With DFT (PBE), we obtain for Ga_Zn (site 4 of 4) in MgCdZn4O6 in P1 (1 in every 8 substituted) (remark: doubtful: it includes the strain energy of another functional's geometry) a substitution energy of -0.24 eV. Calculations on As_Ge in ordered Si1.5Ge0.5C in P3m1 (1 in every 4 substituted) with DFT (r2SCAN) yield a DOS within ~0.4 eV of EF of 0.219 states/eV per atom. With optB88-vdW, we obtain for neutral V_Nb in niobium disulfide (NbS2) in P63/mmc (S-rich limit, 24-atom supercell) (remark: doubtful: it includes the strain energy of another functional's geometry) a formation energy E_f of 1.52 eV. Calculations on CaGa4O7 in C2/c with DFT (PBE) yield a unit-cell edge length a of 13.27 angstrom, a lattice parameter b of 9.223 angstrom and a cell parameter along the c axis of 5.681 angstrom. With DFT (LDA), we obtain for a GaAlB2N4(11-20) slab in P3m1 (5.8 Å thick layer) an E_vac − E_VBM of 5.35 eV. Calculations on a V2WGe6(001) slab in C222 (19.9 Å thick layer) with DFT (PBE) yield a DOS within ~0.2 eV of EF of 0.716 states/eV per atom. With PET-OMat-S (machine-learned potential), we obtain for the (010) surface of TiNb2N3 in Cmcm (7.6 Å film) a γ_surf of 1.74 J m⁻². With DFT (LDA), we obtain for neutral V_P in Al2NP in Cm (biaxially strained by -2.25% in the (10-10) plane (ordered-cell indices), supercell of 32 atoms) a calculated HOMO-LUMO energy gap ΔEHL of 0.000 eV. Calculations on Ga substituting for Sn in hexagonal Mn3Sn in P63/mmc (1 in 6) with DFT (r2SCAN) yield a DOS within ~0.4 eV of EF of 0.752 states/eV per atom, a spin polarization near the Fermi level of -49.27 %, a total spin moment per cell of 67.37 μ_B and a largest single-site spin moment (m_max) of 3.748 μ_B. Calculations on a CaBe2Ge2-type LaNi2As2(100) slab (4.3 Å thick layer) with PET-OMat-S (machine-learned potential) yield a γ_surf of 0.81 J m⁻². Calculations on TaMoN2 in P-3m1 with DFT (PBEsol) yield a formation energy from the elements of -0.89 eV per atom. Calculations on a two-dimensional structure of tolbachite (copper(II) chloride) (2-layer) with DFT (LDA) yield a largest single-site spin moment (m_max) of 0.000 μ_B. Calculations on a Be3ZnO4(010) slab in Amm2 (6.8 Å thick layer) with DFT (PBE) yield a γ_surf of 2.68 J m⁻². Calculations on Lu2GeSiO7 in Cm with MACE-MPA-0 (machine-learned potential) yield a Debye temperature ΘD from the average sound velocity of 435.3 K. With DFT (PBEsol), we obtain for a Si3CGe2(100) slab in Imm2 (7.2 Å thick layer) a γ_surf of 1.15 J m⁻². With DFT (r2SCAN), we obtain for neutral V_C (site 1 of 3) in TaNb3C3 in R3m (biaxial ε∥ = +1.5%, (0001) plane in the ordered lattice's basis, cell size 28 atoms, μi at pure-element values) a formation energy E_f of 2.03 eV. With DFT (r2SCAN), we obtain for a thin film exposing the (010) face of PtNiGeSi (t ≈ 12 Å, outermost Pt atoms replaced with Ir) an E_vac − EF of 4.82 eV. With RPBE, we obtain for a thin film exposing the (101) face of NiCu (roughly 8 Å in thickness, a {111} face of the cubic parent, outermost copper substituted with aluminum) a DOS within ~0.2 eV of EF of 0.645 states/eV per atom. Calculations on neutral V_In (site 1 of 3) in ordered In1.5Ga0.5O3 in R3 (40-atom supercell, elemental reference states) with PET-OMat-S (machine-learned potential) yield a formation energy E_f of 8.14 eV. With rev-vdW-DF2, we obtain for ordered ZrSe0.5Te1.5 in P3m1 (at a (0001) biaxial strain of -0.5%) a unit-cell edge length a of 3.834 angstrom and a cell parameter along the c axis of 13.62 angstrom. Calculations on a BaSrCuO2Br(11-20) slab in R3m (6.1 Å thick layer) with DFT (LDA) yield an electron affinity (EA) of 1.92 eV. With r2SCAN+SOC, we obtain for neutral Si_W (next to 10 Si) in W2MoGe2Si4 in Cm (27-atom supercell) a DOS within ~0.4 eV of EF of 0.290 states/eV per atom. With HSE06@PBE, we obtain for a rhombohedral lithium niobate(11-20) slab in R3c (5.1 Å thick layer) an electron affinity (EA) of 2.29 eV. When LiNbO3 (R3c) is measured, the electron affinity is 1.5 eV. Calculations on a β-silicon nitride(0001) slab (7.3 Å thick layer) with AM05 yield an electron affinity (EA) of 3.86 eV. In the lab, Si3N4 (amorphous) shows an electron affinity of 2.1 eV. With DFT (PBEsol), we obtain for S_Cl in KZn2BO3Cl2 in R32 (1 in every 8 substituted) a substitution energy of 3.14 eV. Calculations on NaCl-type ytterbium monosulfide with PET-OMat-S (machine-learned potential) yield a volume of 19.7 Å3/atom. As measured, it has a volume of 22.87 Å³/atom (diffraction). Calculations on TiC2O6 in C222 with DFT (PBEsol) yield a volumetric mass density of 2.725 g cm⁻³, an average distance from each atom to its closest neighbor of 1.421 angstrom, a unit-cell edge length a of 4.242 angstrom, a lattice parameter b of 8.980 angstrom, a cell parameter along the c axis of 5.371 angstrom and a mean C–neighbor distance (4 nearest neighbors) of 1.389 angstrom. With HSEsol, we obtain for neutral V_O (next to 1 Sc and 3 Zn) in InScZnO4 in R3m (28-atom supercell) a calculated largest spacing between adjacent energy levels near the Fermi level of 1.994 eV and a calculated HOMO-LUMO energy gap ΔEHL of 1.994 eV. With MACE-MPA-0 (machine-learned potential), we obtain for InGaSc2O6 in R3 a bulk elastic modulus of 166 GPa. With DFT (PBEsol), we obtain for neutral V_Cd in ordered Cd0.5Zn0.5O in Pmm2 (biaxial ε∥ = +1%, (100) plane in the ordered lattice's basis, cell size 32 atoms, μi at pure-element values) (remark: doubtful: it includes the strain energy of another functional's geometry) a formation energy E_f of 4.67 eV. Calculations on neutral V_Se in ZrSSe in P-6m2 (24-atom supercell) with DFT (LDA) yield a DOS within ~0.4 eV of EF of 0.413 states/eV per atom. With MS2, we obtain for a two-dimensional structure of GeBi2Te4 in R3m (1 ML) (remark: doubtful: it includes the strain energy of another functional's geometry) a formation energy from the elements of -0.14 eV per atom.